Simulation summary

Calculations on ScRbSSe in R3m with SevenNet-l3i5 (machine-learned potential) yield a lowest optical-branch frequency at the BZ center (negative for an imaginary mode) of 73.51 cm^-1. Calculations on CuAg in Pmma with PBEsol yield a heat of formation of 0.10 eV atom⁻¹. Calculations on Ti₃WO₈ in Immm (-1.2% (001) biaxial strain) with MACE-MPA-0 (machine-learned potential) yield an E_strain of 4.579 meV per atom and an average in-plane stress (tensile positive) of -5.648 GPa. Calculations on wolframite-type MgWO4 in P2/c (-1.5% uniaxial strain along [010], other dimensions held) with HSE06 yield a me* of 2.40 mₑ. Calculations on Al₅Co₂Ta in I4/mmm (at 6 GPa) with LDA yield a mean density of states in a window of roughly ±0.2 eV centred on EF of 0.182 states/eV per atom. Calculations on Cu₅Rh in R32 with r2SCAN yield a heat of formation of 0.03 eV atom⁻¹. Calculations on Fe₅Hf in F-43m with LDA yield a net magnetic moment μ of 1.52 μ_B/atom. Calculations on Al₂Ga₂BAs₅ in Cm (53% unlike-species pairs, Cm ordering) with HSE06 yield a unit-cell parameter a of 3.865 angstrom, a b-axis length of 6.724 angstrom, a c lattice constant of 8.755 angstrom, a density of 4.629 g cm⁻³ and a nearest-neighbor distance averaged over all atoms of 2.307 angstrom. Calculations on RhLi₅O₄ in C2/m with HSE06 yield a computed bandgap energy of 1.74 eV. Calculations on Al4TaC5 in I4/m with MS0 (remark: doubtful: it includes the strain energy of another functional's geometry) yield a heat of formation of 0.29 eV atom⁻¹. Calculations on InSb₄Te₇ in P-3m1 with HSE06+D3(BJ) yield a mean density of states in a window of roughly ±0.4 eV centred on EF of 0.202 states/eV per atom. Calculations on RuMoNb₆ in I4/mmm (under +3.6% shear between [110] and [001]) with PET-OMAD-S (machine-learned potential) yield an E_strain of 2.952 meV per atom and a τ of 1.596 GPa. With r2SCAN, we obtain for Pt₂NiCo in P-1 a volume per atom of 13.2 Å³ per atom. Calculations on Mn4Co8ZnIn3 in Pm-3m with vdW-DF2 yield a mean density of states in a window of roughly ±0.4 eV centred on EF of 0.924 states/eV per atom, a spin polarization around the Fermi energy of 35.02 % and a maximum local spin moment of 3.004 Bohr magnetons. In experiments on SrP3 (C2/m), a = 9.199 Å (quoted crystal data, on the paper's own axes). Calculations on SrP₃ in C2/m (at 3 GPa) with r2SCAN yield a unit-cell parameter a of 9.098 angstrom, a b-axis length of 7.219 angstrom, a c lattice constant of 5.604 angstrom, a density of 3.549 g cm⁻³, a nearest-neighbor distance averaged over all atoms of 2.382 angstrom and a shortest center-to-vertex distance in the Sr coordination polyhedron of 3.000 angstrom. Calculations on Al₄Ag₂CoTa in P4/mmm with r2SCAN yield a net magnetic moment μ of 0.27 μ_B/atom. With DD-RSH-CAM, we obtain for Zn₂PbO₃ in Immm a computed direct gap Eg,dir of 3.250 eV. With TPSS, we obtain for CsReCl6 in R-3m a mean density of states in a window of roughly ±0.2 eV centred on EF of 0.650 states/eV per atom, a spin polarization around the Fermi energy of 100 % and a maximum local spin moment of 1.543 Bohr magnetons. Calculations on V₂RbCsN₄ in F-43m (-2.4% (001) biaxial strain) with HSE12 yield a computed direct gap Eg,dir of 1.522 eV. With SevenNet-0 (machine-learned potential), we obtain for CuPd₂Ni₂ in Cmcm a heat of formation of 0.02 eV atom⁻¹. With MACE-MPA-0 (machine-learned potential), we obtain for MnCu2Ga in Fm-3m (started as Fm-3m) a B0 of 113 GPa. With r²SCAN+D3(BJ), we obtain for SnPt4S10 in C2/m (at 3 GPa) a unit-cell parameter a of 20.92 angstrom, a b-axis length of 3.563 angstrom, a c lattice constant of 7.942 angstrom, a density of 7.404 g cm⁻³, a nearest-neighbor distance averaged over all atoms of 2.390 angstrom and a shortest center-to-vertex distance in the S coordination polyhedron of 2.377 angstrom. Calculations on beta1-AlCu₃ (uniaxially strained by +0.5% along [111]) with EAM (force field) yield an E_strain of 0.205 meV per atom and a uniaxial tensile stress (negative in compression) of 1.118 GPa. In the lab, unstrained WO3 (P21/c) shows a smallest direct gap of 3.5 eV (direct optical gap, photoelectrochemical). With M06-SX, we obtain for WO₃ in P-42₁m (uniaxially strained by -2.4% along [001]) (remark: doubtful: the cell's symmetry or starting geometry may have kept it from a lower structure) a computed direct gap Eg,dir of 3.361 eV.